Q: What does DFT-PBEsol give for CaAl2Te4 (space group P4/nbm) (-0.5% biaxial strain in the (001) plane) (remark: doubtful)?
A: The static k value is 13.8.

Q: What does SevenNet-0+D3(BJ) (machine-learned potential) give for Zn$_{2}$SeCl$_{2}$ (space group P$\bar{3}$m1)?
A: The lowest zone-center optical phonon frequency (negative if imaginary) is 56.03 cm-1.

Task: estimate the DFT (r2SCAN) result for MnCr2Se4 (space group P-1) (remark: doubtful).
Answer: enthalpy of formation -0.88 eV/atom

Task: estimate the HSE06+D3(BJ) result for ZrMo3S5Te3 (space group P3m1).
Answer: total magnetic moment per atom 0.07 Bohr magnetons per atom

Q: What does GFN1-xTB (tight binding) give for In$_{2}$Ga$_{2}$AlP$_{5}$ (space group R3m) (remark: without LO-TO splitting)?
A: The highest Γ-point phonon frequency is 390 cm-1.

Q: What does DFT (r2SCAN) give for ordered HgS$_{0.75}$Se$_{0.25}$ (space group I4/mmm) (remark: without LO-TO splitting)?
A: The highest Γ-point phonon frequency is 238 cm-1.

Q: What does GFN1-xTB (tight binding) give for SbB4P3As2 (space group R3m) (at 6 GPa)?
A: The lowest zone-center optical phonon frequency (negative if imaginary) is 54.25 cm-1.

Task: estimate the r²SCAN50+SOC result for AgHTe (space group P2$_{1}$/m) (remark: doubtful: it relaxed to a cell whose proportions differ from the given one's by over 8%).
Answer: calculated smallest valence-to-conduction band gap at the same k-point 3.556 eV

Q: What does PET-OMAD-S (machine-learned potential) give for La$_{4}$Ag$_{3}$Zn (space group P4/mmm) (external pressure of 8 GPa) (remark: doubtful: it relaxed to a cell whose proportions differ from the given one's by over 8%; without LO-TO splitting)?
A: The highest Γ-point phonon frequency is 153 cm-1.

Task: estimate the DFT-PBEsol result for ordered SrSe$_{0.5}$Te$_{0.5}$ (space group R$\bar{3}$m).
Answer: calculated smallest valence-to-conduction band gap at the same k-point 2.261 eV

Q: What does optB88-vdW give for Sr2HfPtO6 (space group C2/m) (remark: doubtful: it includes the strain energy of another functional's geometry)?
A: The enthalpy of formation is -2.80 eV/atom.

Task: estimate the hybrid DFT (HSE06) result for FrRb$_{2}$Ag$_{3}$As$_{2}$ (space group R$\bar{3}$m) (in the unit cell of FrRb$_{2}$Ag$_{3}$Sb$_{2}$) (remark: without LO-TO splitting).
Answer: highest Γ-point phonon frequency 209 cm-1

Q: What does DFT (r2SCAN) give for ordered Ga$_{0.4}$Al$_{0.6}$N (space group R3m)?
A: The lowest zone-center optical phonon frequency (negative if imaginary) is 109.8 cm-1, the average κ$_{L}$ at 300 K is 120.2 W/(m K), the 300 K lattice thermal conductivity (LTC) transverse to the c axis is 151.1 W/(m K) and the direction-averaged lattice contribution to the thermal conductivity at 300 K with every element isotopically pure is 129.5 W/(m K).

Task: estimate the GFN1-xTB (tight binding) result for ordered InAs$_{0.75}$Sb$_{0.25}$ (space group R3m) (under biaxial strain of -1.5% in the (0001) plane) (remark: without LO-TO splitting).
Answer: highest Γ-point phonon frequency 233 cm-1

Q: What does DFT-PBEsol give for Cu2CdPbS4 (space group I-42m) (remark: without LO-TO splitting)?
A: The highest Γ-point phonon frequency is 300 cm-1.

Q: What does DFT-PBEsol give for MgSiO3 (space group R32)?
A: The enthalpy of formation is -2.72 eV/atom.
In the lab, MgSiO3 (enstatite, Pbca) shows a formation enthalpy of -1545 kJ/mol (298 K).

Task: estimate the r²SCAN+D3(BJ)-ATM result for Hf$_{2}$Se$_{4}$I$_{3}$Br (space group P1).
Answer: electron band mass 0.75 m₀

Q: What does PET-MAD-S 1.6 (machine-learned potential) give for ScAgGa (space group P-6m2) (+1.5% uniaxial strain along [1-100]) (remark: without LO-TO splitting)?
A: The highest Γ-point phonon frequency is 204 cm-1.

Q: What does DFT-PBEsol give for β-silicon nitride (external pressure of 9 GPa) (remark: without LO-TO splitting)?
A: The highest Γ-point phonon frequency is 1082 cm-1.
Measurements on Si3N4 (beta, P63/m) at ambient pressure find a highest zone-centre phonon of 1045 cm⁻¹ (ceramic, 300 K, micro-Raman).

Q: What does PET-OMat-S (machine-learned potential) give for CaAg$_{3}$Ga (space group I4mm) (in the unit cell of BaAg$_{3}$Ga) (remark: without LO-TO splitting)?
A: The highest Γ-point phonon frequency is 154 cm-1.

Q: What does DFT (r2SCAN) give for Cs2WO2S2 (space group C2/c) (-2.25% biaxial strain in the (001) plane)?
A: The strain perpendicular to the (001) plane is 1.510 %.

Task: estimate the DFT (r2SCAN) result for ZnTa2O6 (space group C2).
Answer: harmonic average of the effective mass of holes over crystal directions 2.008 m₀, isotropic shear modulus μ (Hill approximation) 56.99 GPa, modulus of elasticity (Hill average) 146.9 GPa, highest zone-center phonon frequency of the computed cell 887.7 cm-1, polycrystalline Poisson's ratio ν (Hill average) 0.288 and longitudinal acoustic velocity (polycrystalline average) 4.962 km/s

Q: What does MS-PBEl give for CoNiAgIr (space group Pmm2) (-1% uniaxial strain along [010])?
A: The calculated E$_{g}$ is 0.00 eV.

Task: estimate the DFT-PBEsol result for Ag$_{2}$ZrSeTe$_{2}$ (space group Cmc2$_{1}$).
Answer: enthalpy of formation -0.49 eV/atom